HfPtSi (F4̄3m), 7.5 GPa by PBEsol → volume 18 Å³/atom; vs experimental value: HfPtSi (Pnma) at ambient pressure: volume 15.91 Å³/atom (diffraction)